Relaxed structures from a DFT study of interstitial As in Ga2O3 (R-3c)

They can include metastable forms and reference structures, such as a clean host or a free molecule. Learned potentials proposed many of the starting structures, and made any amorphous part.

A periodic cell (AsGa32O48, charge -1), relaxed in r2SCAN with forces of up to 0.24 eV/Å left:
81
Lattice="-4.9855 -8.6352 0 -9.971 0 0 -4.9855 -2.8784 -8.9624" pbc="T T T"
Ga -14.948 -8.667 -8.659
Ga -9.951 -8.605 -8.647
Ga -12.439 -4.339 -8.633
Ga -7.328 -4.267 -8.42
O -11.705 -11.088 -8.131
O -11.679 -8.689 -7.869
O -14.106 -7.138 -7.858
O -6.454 -5.943 -7.911
O -14.007 -10.062 -7.815
O -8.945 -10.035 -7.83
O -16.673 -8.81 -7.826
O -9.191 -7.062 -7.828
O -11.427 -5.749 -7.823
O -14.158 -4.476 -7.838
O -9.133 -4.422 -7.768
O -11.703 -2.76 -7.82
Ga -4.943 -2.81 -7.127
Ga -7.489 -7.271 -6.993
Ga -12.371 -7.22 -6.989
Ga -9.981 -2.855 -7
O -6.379 -3.83 -6.569
Ga -12.431 -10.083 -6.509
Ga -14.834 -6.049 -6.523
Ga -17.454 -10.101 -6.377
Ga -10.022 -5.779 -6.432
O -15.75 -10.221 -5.551
O -10.722 -10.162 -5.616
O -8.243 -8.553 -5.567
O -13.198 -8.547 -5.587
O -15.975 -7.398 -5.618
O -10.927 -7.232 -5.584
O -13.092 -5.956 -5.613
O -8.355 -6.017 -5.582
O -10.733 -4.2 -5.568
O -13.434 -2.905 -5.612
O -8.571 -2.775 -5.567
As -5.792 -4.624 -5.059
Ga -9.963 -8.634 -4.761
Ga -7.947 -4.351 -4.824
Ga -14.916 -8.683 -4.741
Ga -12.487 -4.33 -4.739
Ga -12.436 -7.206 -4.179
Ga -7.448 -7.233 -4.129
Ga -10.072 -2.806 -4.141
Ga -5.017 -2.764 -4.027
O -14.171 -7.324 -3.368
O -9.214 -7.315 -3.351
O -11.678 -5.638 -3.358
O -6.48 -8.667 -3.3
O -11.469 -8.62 -3.321
O -9.061 -4.272 -3.319
O -11.729 -2.976 -3.3
O -9.232 -1.294 -3.302
O -4.208 -1.273 -3.314
O -3.898 -4.331 -3.217
O -6.726 -5.823 -3.051
O -6.737 -2.885 -3.145
Ga -9.98 -5.767 -2.517
Ga -7.496 -1.372 -2.454
Ga -4.913 -5.786 -2.441
Ga -2.493 -1.421 -2.404
Ga -14.957 -8.631 -1.923
Ga -9.968 -8.617 -1.919
Ga -12.447 -4.303 -1.884
Ga -7.402 -4.278 -1.945
O -8.248 -8.722 -1.16
O -13.211 -8.756 -1.094
O -10.72 -7.063 -1.103
O -5.621 -7.045 -1.089
O -13.385 -5.761 -1.057
O -8.482 -5.698 -1.111
O -10.701 -4.462 -1.123
O -5.68 -4.409 -1.077
O -8.231 -2.759 -1.054
O -3.2 -2.717 -1.055
O -10.934 -1.416 -1.038
O -5.927 -1.388 -1.018
Ga -7.461 -7.129 -0.466
Ga -12.431 -7.203 -0.255
Ga -9.961 -2.887 -0.309
Ga -4.914 -2.835 -0.267

A periodic cell (AsGa32O48, charge +3), relaxed in r2SCAN with forces of up to 0.14 eV/Å left:
81
Lattice="-4.9855 -8.6352 0 -9.971 0 0 -4.9855 -2.8784 -8.9624" pbc="T T T"
Ga -14.982 -8.695 -8.658
Ga -9.907 -8.63 -8.66
Ga -12.501 -4.269 -8.659
Ga -7.476 -4.319 -8.729
O -8.976 -10.07 -7.873
O -16.694 -8.782 -7.872
O -11.726 -8.613 -7.904
O -14.061 -7.124 -7.906
O -11.602 -5.85 -7.905
O -6.479 -5.756 -7.871
O -9.218 -4.465 -7.869
O -11.722 -2.74 -7.871
O -6.737 -2.733 -7.868
O -13.966 -10.097 -7.841
O -9.203 -7.048 -7.84
O -14.224 -4.446 -7.841
Ga -7.46 -7.226 -7.078
Ga -10.005 -2.885 -7.078
Ga -4.973 -2.851 -7.077
Ga -12.463 -7.198 -6.695
Ga -12.487 -10.053 -6.468
Ga -14.927 -5.755 -6.471
Ga -9.982 -5.789 -6.469
Ga -17.45 -10.078 -6.438
O -10.738 -10.18 -5.679
O -15.907 -7.205 -5.678
O -8.228 -5.942 -5.694
O -10.752 -4.216 -5.68
O -5.701 -4.162 -5.693
O -8.507 -2.861 -5.692
O -15.713 -10.203 -5.63
O -8.241 -8.512 -5.63
O -13.442 -2.883 -5.629
O -13.203 -8.54 -5.538
O -10.934 -7.168 -5.536
O -13.256 -5.891 -5.539
Ga -7.479 -4.321 -5.357
Ga -9.969 -8.654 -4.788
Ga -14.97 -8.634 -4.787
Ga -12.457 -4.311 -4.789
Ga -7.494 -7.247 -4.271
Ga -4.937 -2.869 -4.27
Ga -10.008 -2.842 -4.27
Ga -12.463 -7.198 -4.036
O -6.627 -5.61 -3.58
O -9.029 -4.411 -3.581
O -6.784 -2.934 -3.577
O -6.496 -8.623 -3.398
O -9.182 -7.309 -3.363
O -4.035 -4.3 -3.364
O -11.697 -3.017 -3.398
O -9.217 -1.345 -3.363
O -4.242 -1.315 -3.397
O -11.463 -8.645 -3.35
O -14.217 -7.337 -3.349
O -11.712 -5.607 -3.349
As -7.483 -4.319 -2.657
Ga -2.491 -1.44 -2.595
Ga -10.007 -5.807 -2.513
Ga -4.929 -5.763 -2.512
Ga -7.501 -1.389 -2.513
Ga -9.976 -8.664 -1.961
Ga -14.975 -8.615 -1.961
Ga -12.437 -4.312 -1.962
O -8.255 -8.812 -1.154
O -3.2 -2.75 -1.154
O -10.977 -1.4 -1.153
O -13.234 -8.754 -1.142
O -10.733 -7.092 -1.141
O -5.764 -7.034 -1.141
O -13.423 -5.754 -1.141
O -10.686 -4.451 -1.141
O -5.986 -1.477 -1.14
O -8.48 -5.836 -1.026
O -5.662 -4.431 -1.028
O -8.289 -2.696 -1.027
Ga -7.488 -7.298 -0.329
Ga -12.463 -7.199 -0.324
Ga -7.475 -4.32 -0.254
Ga -10.053 -2.823 -0.33
Ga -4.892 -2.838 -0.328

A periodic cell (AsGa32O48, charge +5), relaxed in r2SCAN with forces of up to 0.15 eV/Å left:
81
Lattice="-4.9855 -8.6352 0 -9.971 0 0 -4.9855 -2.8784 -8.9624" pbc="T T T"
Ga -14.956 -8.695 -8.626
Ga -9.921 -8.606 -8.627
Ga -12.515 -4.292 -8.625
O -11.737 -8.679 -7.898
O -14.117 -7.083 -7.895
O -11.54 -5.825 -7.895
O -13.918 -10.14 -7.754
O -8.956 -10.016 -7.829
O -16.659 -8.824 -7.827
O -9.192 -6.985 -7.752
O -6.63 -5.685 -7.787
O -14.284 -4.467 -7.751
O -9.084 -4.368 -7.789
O -6.719 -2.9 -7.785
O -11.779 -2.749 -7.828
Ga -7.437 -7.311 -7.067
Ga -10.093 -2.863 -7.068
Ga -4.909 -2.784 -7.068
Ga -12.465 -7.199 -6.802
Ga -7.48 -4.32 -6.661
Ga -17.451 -10.077 -6.391
Ga -12.475 -10.024 -6.363
Ga -14.906 -5.778 -6.364
Ga -10.014 -5.799 -6.361
O -10.722 -10.222 -5.657
O -15.954 -7.195 -5.655
O -10.719 -4.182 -5.659
O -15.671 -10.232 -5.609
O -8.238 -8.462 -5.608
O -13.488 -2.906 -5.607
O -13.216 -8.507 -5.544
O -10.96 -7.198 -5.541
O -13.22 -5.898 -5.544
O -8.228 -5.638 -5.433
O -5.971 -4.312 -5.426
O -8.244 -3.016 -5.43
Ga -14.951 -8.622 -4.761
Ga -9.989 -8.641 -4.759
Ga -12.455 -4.335 -4.761
Ga -7.491 -7.256 -4.192
Ga -4.928 -2.86 -4.189
Ga -10.015 -2.841 -4.192
As -7.476 -4.319 -4.115
Ga -12.462 -7.197 -4.025
O -6.467 -8.638 -3.407
O -9.212 -7.295 -3.368
O -4.032 -4.333 -3.369
O -11.724 -3.033 -3.407
O -9.19 -1.328 -3.367
O -4.241 -1.282 -3.405
O -11.486 -8.676 -3.327
O -14.232 -7.303 -3.328
O -6.772 -5.692 -3.298
O -11.671 -5.611 -3.327
O -9.022 -4.246 -3.303
O -6.642 -3.017 -3.301
Ga -2.49 -1.44 -2.736
Ga -9.937 -5.764 -2.469
Ga -4.997 -5.729 -2.469
Ga -7.498 -1.463 -2.468
Ga -14.938 -8.608 -1.956
Ga -10.003 -8.636 -1.954
Ga -12.447 -4.35 -1.955
O -8.223 -8.734 -1.212
O -3.284 -2.762 -1.211
O -10.926 -1.467 -1.21
O -13.237 -8.781 -1.087
O -10.709 -7.078 -1.087
O -5.75 -7.085 -1.067
O -13.447 -5.739 -1.087
O -10.734 -4.436 -1.069
O -5.949 -1.44 -1.067
O -8.482 -5.797 -1.04
O -5.696 -4.451 -1.042
O -8.254 -2.714 -1.04
Ga -7.477 -4.321 -0.579
Ga -12.464 -7.198 -0.32
Ga -7.477 -7.243 -0.297
Ga -10.009 -2.859 -0.298
Ga -4.947 -2.857 -0.298
Ga -2.493 -1.443 -0.117
